Simulation summary

Ag2CdSiSeTe3 in Cm
functional: GGA-PBEsol
remark: doubtful: it relaxed to a cell whose proportions differ from the given one's by over 8%
mean atomic volume: 29.0 Å3/atom

Ba2CaTi3F18 in Immm
functional: PET-MAD-S 1.6 (machine-learned potential)
mean atomic volume: 20.6 Å3/atom

HfTiMoCu in P4mm
functional: r²SCAN
mean atomic volume: 16.3 Å3/atom

MgLaZn2In in I-4m2
functional: r2SCAN+D4+SOC
mean atomic volume: 22.3 Å3/atom

CaMg2Bi2 in Fmmm
functional: HSE06
mean atomic volume: 29.6 Å3/atom
expt.: CaMg2Bi2 (P-3m1): volume 29.76 Å³/atom (diffraction)

Hf5Ga in Cmmm
functional: PET-MAD-S 1.6 (machine-learned potential)
mean atomic volume: 20.7 Å3/atom

K2Cd2SSe2 in C2/m
functional: SevenNet-l3i5 (machine-learned potential)
mean atomic volume: 31.4 Å3/atom

Pt3Ni in R-3m
functional: GGA-PBEsol
mean atomic volume: 14.1 Å3/atom